{"formula": "cobalt oxyhydroxide", "sg": "P3m1, no. 156", "xc": "r2SCAN+rVV10", "V/N [Å³/atom]": 7.6, "observed": "CoO(OH) (P63/mmc): volume = 7.77 Å³/atom (diffraction)"}
{"formula": "(PH3)(HF)2", "sg": "P1, no. 1", "xc": "r2SCAN+D4", "V/N [Å³/atom]": 12.0}
{"formula": "Ba2Mn3As3F", "sg": "P4/mmm, no. 123", "xc": "r2SCAN+rVV10", "V/N [Å³/atom]": 22.3}
{"formula": "Zr5BeSn3", "sg": "P6_3/mcm, no. 193", "xc": "GGA-PBEsol", "V/N [Å³/atom]": 20.2}
{"formula": "FeCr2Br6", "sg": "Pnnm", "xc": "r2SCAN+U+rVV10", "V/N [Å³/atom]": 26.2}
{"formula": "IrZn", "sg": "R-3m, no. 166", "xc": "r²SCAN", "V/N [Å³/atom]": 14.0}
{"formula": "Ra2FeTiO6", "sg": "R-3m, no. 166", "xc": "r²SCAN", "V/N [Å³/atom]": 14.0}
{"formula": "CaThF6", "sg": "P-6m2", "xc": "r2SCAN0", "V/N [Å³/atom]": 12.8}
{"formula": "bismuth sulfide", "sg": "Pnma, no. 62", "xc": "r2SCAN+rVV10", "V/N [Å³/atom]": 23.9, "observed": "volume = 25.11 Å³/atom (diffraction)"}
{"formula": "CsGa25Ge23Te24", "sg": "R3, no. 146", "xc": "r2SCAN+rVV10", "V/N [Å³/atom]": 31.9}
{"formula": "ScCo6Ge6", "sg": "P6/mmm, no. 191", "xc": "r²SCAN", "V/N [Å³/atom]": 12.8}
{"formula": "BaFeCu2As2", "sg": "Cmcm, no. 63", "xc": "GGA-PBE", "V/N [Å³/atom]": 19.5}
{"formula": "Ba4Cu2Hg2O9", "sg": "Pmmm, no. 47", "xc": "r²SCAN", "V/N [Å³/atom]": 16.5}
{"formula": "CsOsO3F3", "sg": "R3, no. 146", "xc": "r2SCAN+rVV10", "V/N [Å³/atom]": 16.8}
{"formula": "Lu2In", "sg": "P6_3/mmc, no. 194", "xc": "r²SCAN", "V/N [Å³/atom]": 25.9}
{"formula": "VOs2", "sg": "Pnma, no. 62", "xc": "r²SCAN", "V/N [Å³/atom]": 13.8}
{"formula": "LuBiWO6", "sg": "Cc, no. 9", "xc": "HSE", "V/N [Å³/atom]": 13.2}
{"formula": "Bi2O2IBr", "sg": "P4/nmm", "xc": "HSE06+D3", "V/N [Å³/atom]": 21.6}
{"formula": "Ba2ThTe4", "sg": "Cmmm", "xc": "r2SCAN+rVV10", "V/N [Å³/atom]": 46.6}
{"formula": "MgPa2O6", "sg": "P4_2/mnm, no. 136", "xc": "GGA-PBE", "V/N [Å³/atom]": 14.4}
{"formula": "Cs2TlCrCl6", "sg": "Fm-3m, no. 225", "xc": "r2SCAN+U+rVV10", "V/N [Å³/atom]": 30.2}
{"formula": "MnNi2Cu", "sg": "I4/mmm, no. 139", "xc": "GGA-PBE", "V/N [Å³/atom]": 11.6}
{"formula": "Li2BaSb", "sg": "P4/nmm, no. 129", "xc": "r²SCAN", "V/N [Å³/atom]": 31.9}
{"formula": "arsenic trioxide", "sg": "Pc, no. 7", "xc": "r2SCAN+D4", "V/N [Å³/atom]": 14.3, "observed": "As2O3 (P21/c): volume = 15.41 Å³/atom (diffraction)"}
{"formula": "MgNiFe4O8", "sg": "R3m, no. 160", "xc": "r2SCAN+U", "V/N [Å³/atom]": 10.6}
{"formula": "manganese metavanadate", "sg": "C2, no. 5", "xc": "r²SCAN", "V/N [Å³/atom]": 22.9, "observed": "MnV2O6 (C2/m): volume = 11.39 Å³/atom (diffraction)"}
{"formula": "ikaite (CaCO3·6H2O)", "xc": "r2SCAN+D3", "V/N [Å³/atom]": 7.8, "observed": "volume = 8.24 Å³/atom (253 K, diffraction)"}
{"formula": "antimony sulfoiodide", "sg": "R3, no. 146", "xc": "r²SCAN", "V/N [Å³/atom]": 39.1, "observed": "SbSI (Pnma): volume = 29.73 Å³/atom (diffraction)"}
{"formula": "cesium chloride", "sg": "P-6m2, no. 187", "xc": "r2SCAN+rVV10", "V/N [Å³/atom]": 41.4, "observed": "CsCl (Pm-3m): volume = 35.04 Å³/atom (diffraction)"}
{"formula": "NaCo2O4", "sg": "Fd-3m", "xc": "r²SCAN", "V/N [Å³/atom]": 10.0}
{"formula": "Sc2PdHgSn2", "sg": "R3m, no. 160", "xc": "HSE", "V/N [Å³/atom]": 22.8}
{"formula": "sodium hexachlorohafnate", "sg": "P2_1/c, no. 14", "xc": "r2SCAN+rVV10", "V/N [Å³/atom]": 24.2}